First-principles data

When bulk SiO2 (P42/mnm) is measured, the optical gap is 8.75 eV (single crystal, 290 K, optical absorption threshold). According to HSE06@PBE, the (100) surface of alpha-cristobalite SiO2 in P43212 (7.6 Å film) has a computed smallest valence-to-conduction band gap at the same k-point of 7.569 eV.
According to vdW-DF-C09, K2PtC2 in No. 164 has a computed smallest valence-to-conduction band gap at the same k-point of 1.049 eV.
According to GLLB-SC, Bi2Sb2SeSTe4 in No. 8 has a computed smallest valence-to-conduction band gap at the same k-point of 0.690 eV.
At the HSE06@PBE level, LaSO in No. 64 shows a computed smallest valence-to-conduction band gap at the same k-point of 3.145 eV.
At the HSE06 level, a (110) film of GaP (about 8 Å thick, with Sb for the outermost P) shows a computed smallest valence-to-conduction band gap at the same k-point of 1.058 eV.
At the HSE06 level, the (0 0 1) face of pyrite iron(II) disulfide (film 10.6 angstroms in thickness) (remark: doubtful) shows a computed smallest valence-to-conduction band gap at the same k-point of 2.114 eV.
At the HSE06 level, HfPt3S3Se5 in No. 6 shows a computed smallest valence-to-conduction band gap at the same k-point of 1.434 eV.
When bulk Ta2O5 (Amm2) is measured, the band gap is 4.0 eV (powder, diffuse reflectance). According to HSE06@PBE, the (0 1 0) face of Ta2O5 (tantala) in No. 65 (film 19.5 angstroms in thickness) has a computed smallest valence-to-conduction band gap at the same k-point of 3.807 eV.
In the lab, Pb2SnSe3 (alloy, Fm-3m) shows a band gap of 0.1 eV (film, doped, 2 K, infrared Landau-level magneto-spectroscopy). At the HSE06 level, the (11-20) face of Pb2SnSe3 in No. 164 (film 4.3 angstroms in thickness) shows a computed smallest valence-to-conduction band gap at the same k-point of 1.952 eV.
In experiments on bulk PbS (rocksalt, Fm-3m), the smallest direct gap is 0.41 eV (300 K, direct). According to HSE06@PBE, the (1 1 0) face of B1 lead(II) sulfide (film 8.3 angstroms in thickness) has a computed smallest valence-to-conduction band gap at the same k-point of 1.953 eV.
Experiment gives bulk GeS (Pnma) a smallest direct gap of 1.7 eV (single crystal, 20 K, photoreflectance). According to vdW-DF-cx, a two-dimensional structure of alpha-germanium monosulfide (number of layers: 4) has a computed smallest valence-to-conduction band gap at the same k-point of 1.291 eV.
In the lab, MgZnO2 (alloy, P63mc) shows a band gap of 4.5 eV (film). At the HSE06@PBE level, the (1 0 0) face of MgZnO2 in No. 31 (film 6.5 angstroms in thickness) shows a computed smallest valence-to-conduction band gap at the same k-point of 3.996 eV.